Computed values

compound; space group; case; functional; remark; result; expt.
WS2; -; sheet; HSE06; -; ionization energy 6.12 eV; -
rhombohedral Li2ClI; R-3m, #166; (11-20) surface, thickness t = 6.0 Å; PBE; -; electron affinity 2.27 eV; -
monoclinic hafnium germanate (HfGeO4); P2/c, #13; -; MACE-MPA-0 (machine-learned potential); -; elastic Debye temperature 409.2 K; -
B11 ZrAg; -; -; PBEsol; -; volume 19.3 Å³/atom; volume = 19.85 Å³/atom (diffraction)
Cd2AsP3; C2; Ga substituting for Cd, 1 in 8; PBEsol; -; "calculated widest gap near the Fermi level 0.330 eV; calculated gap between filled and empty levels 0.000 eV"; -
orthorhombic distrontium silicide; Pnma, #62; -; PBEsol; doubtful: it includes the strain energy of another functional's geometry; energy of formation -0.39 eV/atom; formation enthalpy = -119.1 kJ/mol (powder, 298 K, Knudsen effusion mass spectrometry and weight loss)
roquesite (copper indium sulfide); -; (110) surface, thickness t = 5.9 Å; PBEsol+D3; -; ionization energy 5.27 eV; CuInS2 (I-42d): ionisation energy = 5.05 eV
rhombohedral CoNi; R-3m, #166; (11-20) surface, thickness t = 3.7 Å; PBEsol; doubtful; spin polarisation near the Fermi level -80.70 %; -
monoclinic Th2Se3S3; Pm, #6; -; LDA; -; volume 26.1 Å³/atom; -
tetragonal diiron boride (Fe2B); I4/mcm, #140; -; PET-OMat-S (machine-learned potential); -; volume 9.0 Å³/atom; volume = 9.24 Å³/atom (diffraction)
BiSbSeTe2; R3m; -; LAK; -; mean electron mass 0.12 m_e; -
trigonal NaCu4S2O2; P3m1, #156; -; PBEsol; -; density of states within about 0.4 eV of the Fermi level 0.337 states/eV per atom; -
Ta2BP; R-3m; -; r2SCAN+D3(BJ); -; density of states within about 0.4 eV of the Fermi level 0.355 states/eV per atom; -
trigonal TaWMo3P5; P3m1, #156; -; LDA; -; energy of formation -0.76 eV/atom; -
Si4CGe3; Cm; (010) surface, 7.3 Å film; r2SCAN+D3(BJ)-ATM; doubtful: the gap is so narrow that the bands may be crossed or inverted; calculated smallest direct gap 0.265 eV; -
Ba2SnTiO6; Amm2; -; r²SCAN; -; "calculated widest gap near the Fermi level 2.928 eV; calculated gap between filled and empty levels 2.928 eV"; -